Calculated properties

- TiTaNbRh [P4mm]: r²SCAN+rVV10 D(E) averaged from about 0.4 eV below to about 0.4 eV above EF 0.757 states/eV per atom
- Ba₄CuZn [P4/mmm], (101) slab, 11.5 Å slab: GGA-PBEsol work function φ 2.5 eV
- CdTe (cadmium telluride) [Pnma], (001) slab, 15.3 Å slab: LDA EA 4.5 eV [expt.: CdTe (F-43m): electron affinity 4.28 eV]
- NbVMn₂, film with its surfaces parallel to the (110) planes, thickness ≈ 10 Å, Fe substituted for the outermost Mn: GGA-PBEsol D(E) averaged from about 0.2 eV below to about 0.2 eV above EF 0.743 states/eV per atom